DFT results

| formula | space group | system | experiment | method | result |
|---|---|---|---|---|---|
| Ga5BAs6 | P1 | Sb substituting for As (site 5 of 6), 1 in 24 | - | DFT-PBEsol | calculated widest gap near the Fermi level 0.358 eV; calculated gap between filled and empty levels 0.358 eV |
| MgB$_{7}$ (magnesium heptaboride) | C2/m, no. 12 | tin-for-magnesium substitution (12-fold site), 1 in every 8 substituted | undoped MgB7 (Imma): band gap = 1.9 eV (single crystal, UV-vis spectroscopy) | DFT-PBEsol | calculated widest gap near the Fermi level 0.938 eV; calculated gap between filled and empty levels 0.000 eV |
| CaAl2SiO6 | Cc | Ge substituting for Si, 1 in 4 | - | DFT-r2SCAN | calculated widest gap near the Fermi level 5.086 eV; calculated gap between filled and empty levels 5.086 eV |
| HfSn$_{3}$SSe$_{7}$ | P3m1, no. 156 | - | - | DFT (LDA) | calculated widest gap near the Fermi level 0.347 eV; calculated gap between filled and empty levels 0.347 eV |
| scheelite calcium tungstate | - | yttrium-for-calcium substitution, 12.5% Y substitution | - | DFT-r2SCAN | calculated widest gap near the Fermi level 4.060 eV; calculated gap between filled and empty levels 0.000 eV |
| CsMg$_{4}$P$_{2}$As | P4/mmm, no. 123 | tellurium-for-arsenic substitution, 1 in every 4 substituted | - | DFT-r2SCAN | calculated widest gap near the Fermi level 1.426 eV; calculated gap between filled and empty levels 0.000 eV |
| SrHgAs2O7 | P-1 | - | - | DFT-PBEsol | calculated widest gap near the Fermi level 1.547 eV; calculated gap between filled and empty levels 1.547 eV |
| RbMg4Bi3 | P4/mmm | neutral Rb vacancy, 32-atom cell | - | DFT-PBEsol | calculated widest gap near the Fermi level 0.438 eV; calculated gap between filled and empty levels 0.000 eV |
| RbNaTeBr$_{6}$ | P312, no. 149 | neutral oxygen in an interstitial position, simulation box of 27 atoms | - | HSE12 | calculated widest gap near the Fermi level 3.019 eV; calculated gap between filled and empty levels 3.019 eV |
| LaZn$_{3}$N$_{3}$ | P6$_{3}$/mmc, no. 194 | - | - | DFT-r2SCAN | calculated widest gap near the Fermi level 1.105 eV; calculated gap between filled and empty levels 1.105 eV |
| Rb$_{2}$SnSb$_{2}$ | C2/c, no. 15 | tellurium-for-antimony substitution, 1 in every 12 substituted | - | DFT-r2SCAN | calculated widest gap near the Fermi level 0.445 eV; calculated gap between filled and empty levels 0.160 eV |
| Na$_{2}$SrSnI$_{6}$ | R3, no. 146 | selenium-for-iodine substitution (site 1 of 2), 1 in every 18 substituted | - | HISS | calculated widest gap near the Fermi level 2.690 eV; calculated gap between filled and empty levels 0.950 eV; net spin moment of the cell 1 μB; largest spin moment on one atom 0.212 μB |